HSE06 gives a phosphorus-for-titanium substitution in cubic STO (Pm-3m) (1/8 substitution) a theoretical widest gap near the Fermi level of 3.447 eV and a theoretical gap between filled and empty levels of 0.000 eV. When undoped SrTiO3 (perovskite, Pm-3m) is measured, the band gap is 3.25 eV (ellipsometry).

PBEsol gives a neutral scandium vacancy (site 3 of 3) in ordered ScTe0.25Se0.75 (Pmmm) (periodic cell with 32 atoms) a density of states within about 0.4 eV of the Fermi level of 0.576 states/eV per atom.